DFT results

According to PBE, TeO2 (No. 96) ((001) biaxial strain, ε = +1.6%) has a lowest Γ-point phonon frequency excluding acoustic modes (imaginary reported as negative) of 57.85 1/cm, a mean clamped-ion dielectric constant of 5.503, a n_avg (long-wavelength limit, mean over directions) of 2.346 and a refractive index difference ne − no of 0.132. In experiments on unstrained TeO2 (P41212), the refractive index is 2.35. In experiments on unstrained TeO2 (alpha, tetragonal paratellurite, P41212), the electronic permittivity is 5.38 (single crystal, along c, 300 K, FT-IR reflectance). In experiments on unstrained TeO2 (paratellurite, P41212), the size of the birefringence is 0.16 (single crystal, at 589 nm).

At the PBE level, WC-type NbN (P-6m2) shows a lowest Γ-point phonon frequency excluding acoustic modes (imaginary reported as negative) of 503.6 1/cm.

At the PET-MAD-S 1.6 (machine-learned potential) level, InB2Sb3 (No. 44) shows a lowest Γ-point phonon frequency excluding acoustic modes (imaginary reported as negative) of 64.57 1/cm.

According to PBE, PdNiSi2 (No. 11) has a lowest Γ-point phonon frequency excluding acoustic modes (imaginary reported as negative) of 121.0 1/cm.

According to r2SCAN, NbNiAl2 (No. 225) has a lowest Γ-point phonon frequency excluding acoustic modes (imaginary reported as negative) of 144.4 1/cm.

At the PET-OMat-S (machine-learned potential) level, Sc2GaAlN4 (C2/m) shows a lowest Γ-point phonon frequency excluding acoustic modes (imaginary reported as negative) of 133.9 1/cm.

According to SevenNet-0 (machine-learned potential), CaSrZr2O6 (No. 123) has a lowest Γ-point phonon frequency excluding acoustic modes (imaginary reported as negative) of -148.0 1/cm.

At the LDA level, In4ClI3 (No. 156) shows a lowest Γ-point phonon frequency excluding acoustic modes (imaginary reported as negative) of 15.70 1/cm.

According to PET-OMAD-S (machine-learned potential), a sheet of MoS2 (-1.6% biaxial strain in its plane) has a lowest Γ-point phonon frequency excluding acoustic modes (imaginary reported as negative) of 273.7 1/cm.

At the PET-OMAD-S (machine-learned potential) level, GaSc4InN6 (No. 12) shows a lowest Γ-point phonon frequency excluding acoustic modes (imaginary reported as negative) of 112.5 1/cm.

At the PBEsol level, NbAl2 (I4/mmm) (at 6 GPa) shows a lowest Γ-point phonon frequency excluding acoustic modes (imaginary reported as negative) of 242.1 1/cm.

At the PBEsol level, sanmartinite (ZnWO4) (under uniaxial strain of +1.5% in the [100] direction) shows a lowest Γ-point phonon frequency excluding acoustic modes (imaginary reported as negative) of 89.53 1/cm, a mean clamped-ion dielectric constant of 5.436 and a n_avg (long-wavelength limit, mean over directions) of 2.332. As measured, unstrained ZnWO4 (P2/c) has a refractive index of 2.2.

At the PBE level, ZrMoN2 (No. 166) shows a lowest Γ-point phonon frequency excluding acoustic modes (imaginary reported as negative) of 102.7 1/cm.

According to PET-MAD-S 1.6 (machine-learned potential), ScIn3N4 (Pm-3m) (-1.2% uniaxial strain along [111]) has a lowest Γ-point phonon frequency excluding acoustic modes (imaginary reported as negative) of 129.7 1/cm.

At the SevenNet-l3i5 (machine-learned potential) level, In3PAs2 (Imm2) shows a lowest Γ-point phonon frequency excluding acoustic modes (imaginary reported as negative) of 56.75 1/cm.

At the MACE-MPA-0 (machine-learned potential) level, Sc3YB2N6 (No. 8) shows a lowest Γ-point phonon frequency excluding acoustic modes (imaginary reported as negative) of -30.53 1/cm.